Calculated properties

orthorhombic InGaAsSb(1 0 0) surface [Pmm2, No. 25], d_slab = 19.7 Å by LDA -> ionization energy 4.76 eV
monoclinic In3Se2S [Cm, No. 8], freestanding sheet, 1 monolayer by PBE0@PBE -> ionization energy 6.91 eV
cesium iodide (CsI), film with its surfaces parallel to the (110) planes, thickness ≈ 10 Å, Rb substituted for the outermost Cs by r2SCAN -> ionization energy 5.31 eV
MgO2 [R-3m], (11-20) surface, 6.3 Å film by PBEsol -> ionization energy 4.76 eV
monoclinic Ga2TeSe [Cm, No. 8], freestanding sheet, 2 layers thick by PBE+D3 (remark: doubtful) -> ionization energy 4.71 eV
α-SnS(0 1 0) surface [Pnma, No. 62], d_slab = 10.1 Å by HSE06 -> ionization energy 5.44 eV; vs experiment: SnS (Pnma): ionisation energy 4.71 eV (single crystal, 300 K, XPS)
gallium aluminum nitride (GaAlN2), film with its surfaces parallel to the (11-20) planes, thickness ≈ 8 Å, Sc substituted for the outermost Ga by r2SCAN -> ionization energy 4.49 eV
monoclinic hafnium titanium oxide (HfTiO4) [P21, No. 4], (0 0 1) slab, d_slab = 5.0 Å by PBE -> ionization energy 4.65 eV
MoSSe, freestanding sheet by HSE06 (remark: doubtful) -> ionization energy 6.44 eV
wurtzite GaSb [P63mc], (11-20) surface, 4.3 Å film by revPBE+D3(BJ) -> ionization energy 5.00 eV; vs experiment: GaSb (F-43m): ionisation energy 4.8 eV (photoemission threshold)
monoclinic GaTe, freestanding sheet, 3 layers thick by PBE+D3(BJ) -> ionization energy 4.78 eV; vs experiment: GaTe (C2/m): ionisation energy 4.95 eV
cubic potassium sodium selenide (KNaSe) [F-43m, No. 216], (1 1 0) slab, d_slab = 10.3 Å by HSE06@PBE -> ionization energy 4.48 eV
In2SeS [R3m], sheet, 4 layers by PBE+rVV10L (remark: doubtful) -> ionization energy 5.34 eV
ferroelectric LiNbO3(11-20) surface, d_slab = 10.4 Å by r2SCAN -> ionization energy 7.27 eV
Sb2Se3 [Pnma], sheet, 1 layer by r²SCAN+rVV10 -> ionization energy 5.35 eV; vs experiment: Sb2Se3 (orthorhombic, Pbnm setting, Pnma): ionisation energy 5.13 eV ((100) face, XPS valence band edge and secondary electron cut-off)
monoclinic GeSi2N4(0 1 0) surface [P21/m, No. 11], d_slab = 5.9 Å by r2SCAN -> ionization energy 6.43 eV